formula & symmetry & case & method & remark & result & expt. \\
\hline
Pt5Ni3Ge2Si6 & Pm & - & WC & - & density of states within about 0.4 eV of the Fermi energy 0.299 states/eV per atom & - \\
BaZrO$_2$(11$\bar{2}$0) slab & R3m, rhombohedral & 3.7 Å film & DFT-PBE & - & E$_{vac}$ − E$_F$ 2.2 eV & - \\
fluorite-type LaH$_2$(110) slab & - & 5.9 Å film & DFT-PBEsol & - & surface formation energy 1.0 J m-2 & - \\
GeSi2N4 & P21/m & (010) surface, 4.4 Å film & PET-MAD-S 1.6 (machine-learned potential) & - & surface formation energy 2.8 J m-2 & - \\
Re$_3$Se$_4$Cl & P$\bar{1}$, triclinic & freestanding sheet, 1 layer & optB88-vdW & - & calculated bandgap 1.2 eV & bulk Re3Se4Cl (P-1): optical gap = 1.48 eV (photoluminescence) \\
α-MoO$_3$ & Pnma, orthorhombic & freestanding sheet, 2 layers & rev-vdW-DF2 & - & hole effective mass (harmonic mean over directions) 1.198 mₑ & - \\
NiP$_3$ & Im$\bar{3}$, cubic & neutral P vacancy (V$_{\mathrm{P}}$), 32-atom cell, Ni-rich & DFT-PBEsol & - & ΔE$_f$ 1.3 eV & - \\
CsCl-type RuSi(110) slab & Pm$\bar{3}$m, cubic & 8.2 Å film & DFT-PBEsol & - & E$_{vac}$ − E$_F$ 5.0 eV & - \\
alpha-quartz SiO$_2$(0001) slab & P3$_2$21, trigonal & 5.5 Å film & DFT-PBE & doubtful: it includes the strain energy of another functional's geometry & surface formation energy 2.3 J m-2 & SiO2 (quartz, P3121): mean surface energy = 0.78 J/m² (powder) \\
CrMoCN & P3m1, trigonal & Ti incorporated on the Mo sublattice (Ti$_{\mathrm{Mo}}$), 1 in 9 & DFT-PBE & doubtful & density of states within about 0.4 eV of the Fermi energy 0.453 states/eV per atom & - \\
ordered HfMo$_{0.5}$W$_{0.5}$O$_5$ & Cm, monoclinic & neutral Hf vacancy (V$_{\mathrm{Hf}}$) (site 1 of 2), 28-atom cell, from the pure elements & DFT-PBE & doubtful: it includes the strain energy of another functional's geometry & ΔE$_f$ 13.9 eV & - \\
ordered In$_{0.5}$Ga$_{0.5}$N(100) slab & Pmn2$_1$, orthorhombic & 10.2 Å film & HSE06@PBE & - & calculated bandgap 1.7 eV & In0.5Ga0.5N (alloy, wurtzite, P63mc): band gap = 1.75 eV (film, 295 K, optical absorption) \\
Bi2Te2Se & - & neutral Bi-on-Te antisite in a sheet, under -1% of biaxial strain in its plane, 35-atom cell, from the pure elements & MACE-MPA-0 (machine-learned potential) & - & ΔE$_f$ 0.8 eV & - \\
TaC & Amm2 & - & DFT-PBEsol & - & density of states within about 0.4 eV of the Fermi energy 0.742 states/eV per atom & - \\
AgBiS$_2$ & R$\bar{3}$m, rhombohedral & neutral Bi vacancy (V$_{\mathrm{Bi}}$), 28-atom cell, from the pure elements & DFT-PBE & doubtful: it includes the strain energy of another functional's geometry & ΔE$_f$ 1.4 eV & - \\
Ga$_3$NAs$_2$(100) slab & I$\bar{4}$m2, tetragonal & 7.6 Å film & DFT-PBE & - & surface formation energy 0.4 J m-2 & - \\
ZrSiSe & P4/nmm, tetragonal & I incorporated on the Se sublattice (I$_{\mathrm{Se}}$), 1 in 8 & LAK & - & calculated E$_{LUMO}$ − E$_{HOMO}$ 0.000 eV & - \\
Ba$_2$ZnWO$_6$ & Fm$\bar{3}$m, cubic & - & DFT-HSE06 & - & calculated largest energy gap near the Fermi level 4.457 eV; calculated E$_{LUMO}$ − E$_{HOMO}$ 4.457 eV & - \\
ordered In$_{0.4}$Ga$_{0.6}$As & Cm, monoclinic & - & MACE-MPA-0+D3(BJ) (machine-learned potential) & - & K$_0$ 62 GPa & - \\
Pd & Fm-3m & - & DFT (LDA) & - & direction-averaged Drude plasma frequency 7.700 eV; ρ$_{0λ}$ averaged over transport directions 3.939 10⁻¹⁶ Ω m² & plasma energy = 6.5 eV (crystalline, Drude range up to 0.16 eV, damping 0.16 eV, optical) \\
Pb$_2$AlTaO$_6$ & Fm$\bar{3}$m, cubic & - & MACE-MPA-0 (machine-learned potential) & - & ν (Hill average) 0.292; longitudinal acoustic velocity (polycrystalline average) 5.362 km s⁻¹; transverse wave speed c$_T$ in a polycrystalline solid 2.908 km s⁻¹; θ$_D$^el 415.7 K & - \\
InGaSeTe & P3m1 & sheet, 3 layers & HSE06@PBE & - & calculated bandgap 1.4 eV & - \\
C40 NbSi$_2$(0001) slab & - & 6.6 Å film & DFT-PBE & - & E$_{vac}$ − E$_F$ 4.2 eV & NbSi2 (P6222): work function = 4.18 eV (298 K) \\
tetragonal WSi$_2$ & - & neutral Si on the W site (Si$_{\mathrm{W}}$), under -3.6% of biaxial strain in the (001) plane, 27-atom cell, W-rich & RPBE & - & ΔE$_f$ 4.9 eV & - \\